Calculations on Ba2Y2O5 (#12) (-3% uniaxial strain along [100]) with r2SCAN+D3(BJ)-ATM yield a calculated lowest direct bandgap of 3.352 eV. With DFT (PBEsol), we obtain for W2ZnS4 (#227) a volume of 17.4 Å3/atom. With WC, we obtain for zinc-blende BP (#216) (+1% uniaxial strain along [110]) a calculated lowest direct bandgap of 3.280 eV. In the lab, BP (F-43m) shows a smallest direct gap of 4.25 eV (film, photo- and electroreflectance). Calculations on inverse Heusler Mn2RuSn (-1.5% biaxial strain in the (111) plane) with HSE06 hybrid DFT yield a net magnetization of 2.03 μ_B/atom. With DFT (PBEsol), we obtain for CsLi2Sb (#225) an electron effective mass m* of 0.38 m_e. Calculations on CaZnO2 (#152) with DFT (PBEsol) yield a ΔE_f of -2.18 eV per atom. With EAM (force field), we obtain for TiPdAl (P63/mmc) (-1% biaxial strain in the (0001) plane) a volume of 16.8 Å3/atom. Calculations on Sc2RhPt (P4/mmm) with r2SCAN meta-GGA yield a crystallographic density D_x of 9.398 g/cm3, a mean nearest-neighbor separation of 2.807 Å, a unit-cell parameter a of 3.247 Å, a lattice constant c of 6.503 Å and an average distance from the Pt site to its 14 nearest neighbors of 3.007 Å. With PET-OMat-S (machine-learned potential), we obtain for InGa5AlP7 (R3m) a volume of 21.6 Å3/atom. Calculations on CsNbCl6 (#148) (at 6 GPa) with DFT (PBEsol) yield a volume of 22.5 Å3/atom. With DFT (PBEsol), we obtain for SrH2SnO2BrCl (#8) a volume of 17.6 Å3/atom. Calculations on MgZn4S3Te2 (#44) with DD-r2SCANH yield a calculated lowest direct bandgap of 2.543 eV.